Simulation summary

Task: estimate the CHGNet 0.3.0 (machine-learned potential) result for an atomically thin sheet of ZrSiTe (zirconium silicon telluride) (+2% uniaxial strain along a shortest lattice vector).
Answer: lowest zone-centre optic mode frequency (negative when imaginary) 36.90 cm-1

Task: estimate the LDA result for SnTe₃ (space group P4/nmm, tetragonal).
Answer: D(E) averaged from about 0.2 eV below to about 0.2 eV above EF 0.460 states/eV per atom, isotropic shear modulus μ (Hill approximation) 15.88 GPa, Young's modulus (Voigt–Reuss–Hill average) 43.35 GPa, C11 82.94 GPa, C12 60.35 GPa and C13 28.48 GPa

Task: estimate the M11 result for Mg₂Zn₄Se₅Te (space group Cm, monoclinic) (+2% biaxial strain in the (100) plane).
Answer: calculated band gap Eg 6.83 eV

Q: What does r2SCAN give for Gd4BiSbC4 (space group P4/mmm)?
A: The calculated band gap Eg is 0.00 eV.

Task: estimate the rVV10 result for NiSe₂ (nickel diselenide) (space group P3̄m1, trigonal).
Answer: cell volume per atom 19.1 Å³ per atom
As measured, NiSe2 (Pa-3) has a volume of 17.67 Å³/atom (diffraction).

Task: estimate the PBEsol result for Nb₃Ru₄Cu (space group I4/mmm, tetragonal) (remark: without LO-TO splitting).
Answer: highest-frequency Γ mode without LO–TO splitting 267 cm-1

Task: estimate the r2SCAN+D3(BJ) result for ZrPt₂S₂Se₄ (space group P3m1, trigonal).
Answer: heat of formation -0.87 eV atom⁻¹

Task: estimate the RPA@r2SCAN result for W₂Nb₂CN (space group P3m1, trigonal).
Answer: heat of formation -0.33 eV atom⁻¹

Task: estimate the TM result for RbMgNaTe2 (space group I-4m2).
Answer: electron band mass 0.22 m_0

Task: estimate the PBEsol+D3 result for Sr₂LuInTe₄ (space group P2/m, monoclinic).
Answer: isotropic shear modulus μ (Hill approximation) 25.23 GPa, Young's modulus (Voigt–Reuss–Hill average) 63.12 GPa, isotropic Poisson ratio (VRH) 0.251, longitudinal sound velocity vl (polycrystalline) 3.495 km/s, polycrystalline transverse sound velocity 2.015 km/s and Debye temperature ΘD from the average sound velocity 208.5 K

Task: estimate the r2SCAN result for Cr₂ZrS₄ (space group C2/m, monoclinic) (spins alternating (001) planes).
Answer: calculated density 4.175 g/cm3 and nearest-neighbor distance averaged over all atoms 2.433 Å

Q: What does GW (G0W0@PBEsol) give for L10 CoPt (space group P4/mmm)?
A: The D(E) averaged from about 0.2 eV below to about 0.2 eV above EF is 1.195 states/eV per atom and the spin polarisation in the vicinity of the Fermi level is -71.13 %.

Q: What does WC give for Y2C electride (space group R-3m) (+0.75% biaxial strain in the (10-10) plane)?
A: The D(E) averaged from about 0.2 eV below to about 0.2 eV above EF is 0.935 states/eV per atom and the average Fermi velocity is 2.168 10⁵ m/s.

Q: What does r2SCAN give for Co₃Sn₄ (space group R3̄m, rhombohedral)?
A: The C13 is 96.23 GPa, the C33 is 164.4 GPa, the C44 is 43.68 GPa, the maximum atom-resolved spin moment is 1.318 Bohr magnetons, the isotropic Poisson ratio (VRH) is 0.365 and the longitudinal sound velocity vl (polycrystalline) is 4.231 km/s.

Task: estimate the HSE06 result for ordered Ba₀.₇₅Ca₀.₂₅S (space group Pm3̄m, cubic).
Answer: energy relative to the P4/mmm ordering 15.89 meV atom⁻¹

Q: What does r2SCAN give for Au₂NiSn (space group R3m, rhombohedral)?
A: The heat of formation is 0.05 eV atom⁻¹.

Task: estimate the r2SCAN result for ordered ZrAuAl₀.₂₅Ga₀.₇₅ (space group P4̄3m, cubic) (+2% uniaxial strain along [001]).
Answer: optical absorption threshold at 10 per micron 1.382 eV, optical reflectivity at a wavelength of 589 nm 52.92 %, index of refraction at 589 nm 5.215, k at 589 nm 2.384, index of refraction at 193 nm 1.621 and k at 193 nm 2.056

Q: What does HSE06 give for MnSn₂TaO₈ (space group Immm, orthorhombic)?
A: The calculated band gap Eg is 2.21 eV.

Task: estimate the HSE06 result for Cs₂TiBr₄I₂ (space group Immm, orthorhombic).
Answer: calculated band gap Eg 2.30 eV
Experiment gives Cs2TiBr4I2 (alloy, Fm-3m) an optical gap of 1.13 eV (indirect optical onset).

Q: What does SCAN give for LiLuNiSi (space group F-43m)?
A: The calculated minimum direct band gap is 1.200 eV.

Q: What does r2SCAN give for GeSi₃C₃Sn (space group P3m1, trigonal) (-1% uniaxial strain along [0001])?
A: The D(E) averaged from about 0.4 eV below to about 0.4 eV above EF is 0.107 states/eV per atom, the energy difference ΔE with respect to the unstrained lattice is 1.447 meV atom⁻¹ and the uniaxial stress (tension positive) is -3.467 GPa.

Task: estimate the r2SCAN+D3(BJ) result for ordered Al₃Te₃.₅Se₀.₅ (space group Pm, monoclinic) (at 1 GPa) (remark: doubtful: the average over energy may be far from the value at the Fermi level itself, and can even change the other way).
Answer: D(E) averaged from about 0.4 eV below to about 0.4 eV above EF 0.186 states/eV per atom

Q: What does HSE06 give for beta-strontium disilicide?
A: The D(E) averaged from about 0.2 eV below to about 0.2 eV above EF is 0.252 states/eV per atom.

Task: estimate the SOGGA11 result for NbTa2W8 (space group C2/m).
Answer: calculated band gap Eg 0.00 eV

Q: What does HSE06 give for Cu2ZnGeSe4 (space group Pmn21) (+1.6% biaxial strain in the (100) plane, other dimensions held)?
A: The calculated band gap Eg is 0.86 eV.
In the lab, unstrained Cu2ZnGeSe4 (tetragonal) shows a band gap of 1.63 eV.

Q: What does r2SCAN give for Ta2Mo5 (space group I4/mmm)?
A: The D(E) averaged from about 0.2 eV below to about 0.2 eV above EF is 0.478 states/eV per atom, the isotropic shear modulus μ (Hill approximation) is 107.9 GPa, the Young's modulus (Voigt–Reuss–Hill average) is 283.6 GPa, the C11 is 447.1 GPa, the C12 is 159.7 GPa and the C13 is 158.2 GPa.

Q: What does r2SCAN give for Cd₂Zr₃O₈ (space group C2/m, monoclinic) (+1.5% biaxial strain in the (010) plane) (remark: doubtful)?
A: The mh* (harmonic average over directions) is 1.708 m_0.

Task: estimate the HSE06 result for Ir₈Co (space group I4/mmm, tetragonal).
Answer: cell volume per atom 13.6 Å³ per atom

Task: estimate the HSE06 result for ordered LiAl₀.₅Ga₀.₅SeTe (space group P1, triclinic).
Answer: calculated band gap Eg 1.48 eV

Task: estimate the rVV10 result for C₁₀H₁₀Br₂O₂ (space group Cc, monoclinic) (at 2 GPa) (remark: doubtful).
Answer: electron band mass 2.12 m_0

Q: What does HSE06 give for Ca3Ni2O6 (space group R-3c)?
A: The maximum atom-resolved spin moment is 1.694 Bohr magnetons.

Q: What does PET-OMat-S (machine-learned potential) give for Ba₂Sr₂SnS₅ (space group P1, triclinic) (P1 order with 44% unlike pairs)?
A: The heat of formation is -1.77 eV atom⁻¹.